DFT results

AlCuNi2 [I-4m2, #119]
functional: r2SCAN+rVV10
E_form: -0.3 eV atom⁻¹
experiment: AlCuNi2 (alloy, Pm-3m): formation enthalpy = -155.6 kJ/mol (high-temperature direct reaction calorimetry)

MgO2Zn [Cmmm, #65], +1% biaxial strain in the (001) plane
functional: rigid-ion Morse (force field)
average volume per atom: 12 A^3/atom